DFT results

Compound & Symmetry & System & experimental value & Functional & Remark & Result \\
\hline
alpha-GaN & - & - & band gap = 3.34 eV & HSE06@PBE & - & calculated band gap E$_g$ 2.9 eV \\
L12 Fe$_3$Al & - & neutral Fe vacancy, 32 atoms per supercell & - & GGA-PBEsol & - & average outward displacement of the defect's nearest neighbors -0.024 Å; maximum displacement of a host atom from its unrelaxed position 0.065 Å \\
fcc Cu(111) slab & - & slab thickness = 12.4 Å & work function = 4.94 eV (single crystal, (111) face, clean surface) & GGA-PBEsol & - & vacuum work function 5.0 eV \\
hcp Ir & P6$_3$/mmc & Mn substitutional, doped with 6.25% manganese & - & GGA-PBE & - & density of states within about 0.4 eV of the Fermi energy 1.201 states/eV per atom; spin polarization near E$_F$ 5.78 %; total spin moment m$_s$ of the cell 2.417 Bohr magnetons; largest single-site spin moment (m$_{max}$) 2.909 Bohr magnetons \\
PbMg & Pmma & - & - & GGA-PBEsol & doubtful: the k-mesh, or the interpolation on it, may be too coarse & density of states within about 0.2 eV of the Fermi energy 0.395 states/eV per atom \\
Tl4Ga4SeSTe6 & Amm2, no. 38 & - & - & MACE-MPA-0 (machine-learned potential) & - & maximum zone-centre vibrational frequency of the computational cell 294.1 cm⁻¹; mixing enthalpy with respect to Cmcm Tl$_2$Ga$_2$SeTe$_3$ and Cmcm Tl$_2$Ga$_2$STe$_3$ 0.140 meV atom⁻¹ \\
Rh$_2$S$_3$(0001) slab & R$\bar{3}$c & slab thickness = 10.6 Å & - & LAK & - & IP 5.4 eV \\
Hf2Zr2TiN5 & C2/m & - & - & TPSS & - & density of states within about 0.4 eV of the Fermi energy 0.363 states/eV per atom \\